DFT results

CuTl5Y in P4/mmm, No. 123 was studied in mBEEF, where its volume per atom equals 25.0 Å3/atom. Al3N2P in Imm2, No. 44 (+1.6% equibiaxial strain in (001)) was studied in r2SCAN, where its volume per atom equals 13.2 Å3/atom. Within HSE06, AuV in P2_1/m, No. 11 is found to have a volume per atom of 15.4 Å3/atom. Within HSE03, Pt8Sn in I4/mmm is found to have a volume per atom of 15.6 Å3/atom. cubic copper nitride was studied in HSEsol, where its volume per atom equals 13.4 Å3/atom. In experiments on it, the volume is 13.87 Å³/atom (diffraction). Within LDA, Al3Ir2Mg in P4/mmm, No. 123 is found to have a volume per atom of 15.2 Å3/atom. Within PBEsol, MgO2Zn in P-4m2, No. 115 (at a pressure of 15 GPa) is found to have a volume per atom of 10.1 Å3/atom. magnesite (MgCO3) in R-3c (at 5 GPa) was studied in r²SCAN+D4, where its volume per atom equals 8.8 Å3/atom. As measured, MgCO3 (R-3c) at ambient pressure has a volume of 9.32 Å³/atom (diffraction). Within r²SCAN+SOC, Sr3Ga2SnPb in Imm2 is found to have a volume per atom of 31.3 Å3/atom. Within LDA, RhTa2 in I4/mcm, No. 140 is found to have a volume per atom of 16.4 Å3/atom. Within rev-vdW-DF2, BaCaHP in P6_3mc, No. 186 is found to have a volume per atom of 27.0 Å3/atom. Cu2HfSc2 in P-3m1, No. 164 was studied in BLYP, where its volume per atom equals 20.0 Å3/atom. Within HSE06, Zr2TaRh in Cmmm is found to have a volume per atom of 18.9 Å3/atom. Ga2Li2Se3Te in C2, No. 5 (-1% equibiaxial strain in (010)) was studied in PET-OMat-S (machine-learned potential), where its volume per atom equals 25.4 Å3/atom. rock-salt TiC in Fm-3m was studied in r²SCAN+rVV10, where its volume per atom equals 10.1 Å3/atom. Measurements on it find a volume of 10.13 Å³/atom (diffraction). Ag4AlTa in F-43m, No. 216 was studied in r2SCAN, where its volume per atom equals 17.7 Å3/atom. AgBa2O3 in Immm, No. 71 was studied in GAM, where its volume per atom equals 19.4 Å3/atom. Within AM05, F6NaRh in R-3, No. 148 (-2.4% equibiaxial strain in (0001)) is found to have a volume per atom of 14.4 Å3/atom. GaPSiSe in P3m1 was studied in PBEsol+D3(BJ), where its volume per atom equals 20.9 Å3/atom. Within r2SCAN, CNRb in Pmmn, No. 59 is found to have a volume per atom of 26.3 Å3/atom. Within N12, Mn2RuC6As6 in P-31m is found to have a volume per atom of 20.5 Å3/atom. Within PBEsol+D3(BJ), Cd3Se2Te3Zn2 in Imm2, No. 44 (at a pressure of 2 GPa) is found to have a volume per atom of 27.7 Å3/atom. AlFe2Si in Fm-3m, No. 225 was studied in MACE-MPA-0 (machine-learned potential), where its volume per atom equals 10.8 Å3/atom. Within SCAN+rVV10, monoclinic magnesium tungstate (-1% equibiaxial strain in (001)) is found to have a volume per atom of 10.6 Å3/atom. When unstrained MgWO4 (P2/c) is measured, the volume is 10.98 Å³/atom (diffraction). Mn3CoB2 in Fmm2 was studied in r2SCAN, where its volume per atom equals 9.2 Å3/atom. Co4MoTi5 in P4/mmm, No. 123 (+1.5% equibiaxial strain in (110)) was studied in r²SCAN+rVV10, where its volume per atom equals 13.5 Å3/atom. GaInLi2Te4 in I-42m, No. 121 was studied in HSE06, where its volume per atom equals 31.2 Å3/atom. Within SCAN, CdMgSe3Zn in P3m1, No. 156 is found to have a volume per atom of 25.6 Å3/atom. Al4As2NSb in I-4, No. 82 was studied in r2SCAN, where its volume per atom equals 20.2 Å3/atom. AgAuIn2Zr8 in C2/m, No. 12 was studied in HISS, where its volume per atom equals 21.8 Å3/atom. AgAu in Pmmn, No. 59 was studied in r²SCAN+SOC, where its volume per atom equals 17.3 Å3/atom. Within PBEsol, A15 niobium-tin is found to have a volume per atom of 18.1 Å3/atom. As measured, Nb3Sn (Pm-3n) has a volume of 18.49 Å³/atom (diffraction).